Calculated properties

TaNbC2 in P63/mmc / r2SCAN / density 11.09 g/cm³ / cohesive energy 8.09 eV/atom / states at Fermi level 0.174 per eV per atom
Li2 Mg6 N7 Sr4 in P3̄m1, trigonal / r²SCAN+rVV10 / magnetic moment 0.00 μB/atom
Ca1 O3 Te1 in P2₁, monoclinic / r2SCAN / volume 17.2 Å³/atom [expt.: volume = 17.48 Å³/atom (diffraction)]
Na2 S3 Sn1 in Cmc2₁, orthorhombic / r²SCAN+rVV10 / density 2.72 g/cm³ / cohesive energy 3.47 eV/atom [expt.: Na2 S3 Sn1 (α (low-temperature), monoclinic, C2/c): density = 3.43 g/cm³ (calculated from X-ray cell)]
Li1 Lu1 S2 in R3̄m, rhombohedral / DD-RSH-CAM with spin-orbit coupling / calculated excess of the least direct gap over the band gap by DD-RSH-CAM 1.26 eV
Rb2TiF6 in P63mc / HSE06 / calculated least direct gap 7.26 eV
F1 H1 O1 Zn1 in P3m1, trigonal, compare: structure / RPBE / volume in RPBE 11.43 Å³ per atom / formation energy in RPBE -1.499 eV per atom [expt.: F1 H1 O1 Zn1 (Pnma): volume = 9.38 Å³/atom (diffraction)]
Cs1 F7 Na1 U1 in Pmmn, orthorhombic / the learned potential PET-OMATPES, at its own relaxed structure and not DFT's / volume, as a learned potential alone relaxes it 17.30 Å³ per atom / formation energy, as a learned potential alone relaxes it -3.564 eV per atom / energy above rivals, as a learned potential alone relaxes it 39 meV per atom
F4 Ni1 V1 in Cmmm, orthorhombic / r2SCAN / magnetic moment 0.17 μB/atom
AgHgAsSe3 in Cc / r²SCAN+rVV10 / density 6.99 g/cm³ / energy above competing phases 1 meV/atom / cohesive energy 2.69 eV/atom
Tl2CuMnFeTe4 in P4222 / r²SCAN+rVV10 / density 7.13 g/cm³ / energy above competing phases 14 meV/atom / cohesive energy 3.31 eV/atom
Hg1 In2 S3 Se1 in Ima2, orthorhombic / r²SCAN+rVV10 / formation energy -0.62 eV/atom
B27-TiB / r2SCAN / magnetic moment 0.00 μB/atom
RbLiCd3S4 in Cm / HSE06 / calculated band gap 2.63 eV
K1 Li2 P1 in R3̄m, rhombohedral / HSE06 / calculated band gap 1.32 eV
Ca1 Cl3 K1 in R3̄, rhombohedral / HSE06 / calculated least direct gap 6.99 eV